Crystal  Symmetry  Method  Volume [Å³ per atom]  measured
Na2Te  Fm-3m  DFT-PBEsol  32  volume 32.60 Å³/atom (diffraction)